Calculated properties

## W<sub>2</sub>In<sub>2</sub>PC [Amm2]
PBE+D3(BJ) results
density of states N(E) averaged over approximately E<sub>F</sub> ± 0.2 eV: 0.534 states/eV per atom

## cinnabar HgTe, (0001) biaxial strain, ε = +2%
GGA-PBE results
volume: 35.2 A^3/atom
measured: unstrained HgTe (F-43m): volume = 33.85 Å³/atom (diffraction)

## cubic GaP, pressure: 3 GPa
PBE0@PBE results
calculated band gap: 2.84 eV
measured: GaP (F-43m): band gap = 2.24 eV (p-type)

## RuCuGa4 [Pmmm], +1.5% biaxial strain in the (001) plane, other dimensions held
DFT-LDA results
average nearest-neighbour interatomic distance: 2.533 angstrom
shortest Cu–neighbor distance in the first coordination shell: 2.535 angstrom
distance from Cu to its farthest first-shell neighbor: 2.566 angstrom

## In3AlAs4 [Pmmm]
DFT-LDA results
density of states N(E) averaged over approximately E<sub>F</sub> ± 0.2 eV: 0.361 states/eV per atom

## In4TeSe2S [P3m1], P3m1 order with 12% unlike pairs
DFT-LDA results
remark: doubtful: it includes the strain energy of another functional's geometry
relative energy vs. the P3m1 ordering with 25% heteroatomic pairs: 0.233 meV/atom

## hcp Sc [P6<sub>3</sub>/mmc]
WC results
remark: without LO-TO splitting
highest Γ-point phonon frequency: 232 cm^-1
measured: highest zone-centre phonon = 230.5 cm⁻¹ (inelastic neutron scattering)

## wurtzite GaN, (0001) biaxial strain, ε = +1%
GGA-PBEsol results
static dielectric constant: 10.7
measured: unstrained GaN (hexagonal, P63mc): static permittivity = 9 (298 K)

## Ge<sub>3</sub>Si<sub>3</sub>N<sub>8</sub> [Imm2]
PBE0@PBE results
calculated E<sub>g</sub>^dir: 3.967 eV

## C15 ZrFe<sub>2</sub> [Fd-3m], [110] axis strained uniaxially by -2.25%
GGA-PBEsol results
density of states N(E) averaged over approximately E<sub>F</sub> ± 0.2 eV: 0.895 states/eV per atom
degree of spin polarisation around E<sub>F</sub>: -14.09 %
maximum site-projected spin moment: 1.725 μB
ΔE vs. the undeformed cell: 4.938 meV/atom
applied uniaxial stress (σ > 0 for tension): -4.785 GPa
measured: unstrained ZrFe2 (MgCu2 type, Fd-3m): ordered moment = 1.56 μB (for Fe)

## W2MnO6 [P1]
PBE+U results
maximum site-projected spin moment: 4.650 μB

## TiRuO<sub>3</sub> [R3c], [0001] axis strained uniaxially by +1%
r2SCAN meta-GGA results
ΔE vs. the undeformed cell: 0.410 meV/atom
applied uniaxial stress (σ > 0 for tension): 1.255 GPa

## Cd3BeS3Se [P3m1]
PET-MAD-S 1.6 (machine-learned potential) results
E<sub>f</sub>: -0.77 eV per atom

## α-PbO2-type SnO<sub>2</sub> [Pbcn]
GGA-PBEsol results
remark: doubtful: it includes the strain energy of another functional's geometry
E<sub>f</sub>: -1.51 eV per atom
measured: SnO2 (tetragonal, P42/mnm): formation enthalpy = -580.7 kJ/mol (298 K)

## VRuO4 [Cmmm], +2.4% uniaxial strain along [001]
GGA-PBE results
cell length a: 6.537 angstrom
unit-cell parameter b: 6.615 angstrom
cell length c: 2.866 angstrom
volumetric mass density: 5.788 g/cm^3
average nearest-neighbour interatomic distance: 1.925 angstrom
shortest V–neighbor distance in the first coordination shell: 1.906 angstrom

## h-BN [P6<sub>3</sub>/mmc], (0001) plane strained biaxially by -2.25%, remaining dimensions unchanged
r2SCAN meta-GGA results
average electron effective mass: 0.55 m_0

## ZrNb<sub>5</sub>CN<sub>5</sub> [P3m1], pressure: 8 GPa
WC results
calculated band gap: 0.00 eV

## PtNi<sub>3</sub>Si<sub>4</sub> [Cmc2<sub>1</sub>], [010] axis strained uniaxially by -0.8%
WC results
density of states N(E) averaged over approximately E<sub>F</sub> ± 0.4 eV: 0.279 states/eV per atom
ΔE vs. the undeformed cell: 0.364 meV/atom
applied uniaxial stress (σ > 0 for tension): -1.347 GPa

## W<sub>3</sub>MoSe<sub>8</sub> [Pmm2]
SCAN results
remark: doubtful
average electron effective mass: 0.73 m_0

## Mn<sub>2</sub>SnMoO<sub>7</sub> [Cm]
DFT-LDA results
remark: doubtful: the gap is so narrow that the bands may be inverted
hole effective mass m<sub>h</sub>* harmonically averaged over directions: 1.594 m_0

## Pb<sub>2</sub>ZrTiO<sub>6</sub> [Fm-3m]
SevenNet-0 (machine-learned potential) results
lowest zone-center optical phonon frequency (negative if imaginary): -147.5 cm^-1

## MnAu<sub>2</sub> [I4/mmm]
DFT-LDA results
remark: doubtful
average electron speed at the Fermi level: 7.638 10⁵ m/s

## SnGeO<sub>4</sub> [Cmmm]
GGA-PBE results
E<sub>f</sub>: -1.58 eV per atom

## ZrTi4N5 [R-3m]
PET-OMat-S (machine-learned potential) results
c<sub>44</sub>: 167.9 GPa
Poisson's ratio (Hill): 0.263
polycrystalline longitudinal sound velocity: 8.920 km s⁻¹
aggregate shear-wave velocity V<sub>S</sub>: 5.061 km s⁻¹
θ<sub>D</sub>^el: 774.5 K